| Formula | Symmetry | Case | Method | Remark | Result | experiment |
|---|---|---|---|---|---|---|
| BaSbAs2 | C2/m | - | HSE06 with spin-orbit coupling | - | HSE06 band gap reduction due to spin-orbit coupling 0.00 eV; HSE06 gap w/o SOC 0.00 eV | - |
| Sr2CuTeO6 | I4/mmm | - | HSE06 | - | calculated direct band gap 3.55 eV; mass per unit volume 6.12 g/cm³; decomposition energy ΔEd (compound minus competing phases) 21 meV/atom | - |
| CaIrSn2 | Cmcm | - | r²SCAN | - | modulus of rigidity (G) 43 GPa; Young modulus 111 GPa | - |
| ScAsO3 | Pnma | - | HSE06 | - | E (HSE06) 184 GPa; HSE06 shear modulus G 72 GPa; bulk modulus K at the HSE06 level 135 GPa; specific stiffness (E/ρ) 39.3 GPa cm³/g | - |
| FeCo4Al | C2/m | - | derived from the RPA on the volume (on r2SCAN's orbitals) | - | ρ_RPA 7.57 g/cm³ | - |
| NaV2O4 | Pmmn | - | r2SCAN+U | the magnetic order is undecided | maximum atomic magnetic moment μ_max 1.37 Bohr magnetons; μ_0M_s 0.42 T; E(lowest non-FM order) − E(FM) 0.0 meV per magnetic atom | - |
| Ag2MgSnS4 | P-42m | - | r²SCAN | - | volume 23.9 Å3/atom | - |
| CuMnO2 | C2/m | - | r2SCAN+U+rVV10 | - | bulk modulus 134 GPa | bulk modulus 116 GPa (monoclinic distorted delafossite, powder, synchrotron XRD in diamond anvil cell) |
| Cu5V2O10 | P-1 | - | r2SCAN+U | - | modulus of rigidity (G) 36 GPa; Young modulus 92 GPa | - |
| Zr2Zn | I4/mmm | (112) surface | r²SCAN | - | work function Φ 3.82 eV | - |
| Y2CSe | R-3m | - | the RPA on formation and cohesion (on r2SCAN's orbitals) | - | E_f (RPA) -1.46 eV atom⁻¹; atomisation energy per atom within the random phase approximation (RPA) 5.96 eV atom⁻¹ | - |
| PtTe | R-3m | - | r2SCAN+D4 | - | bulk modulus 65 GPa | - |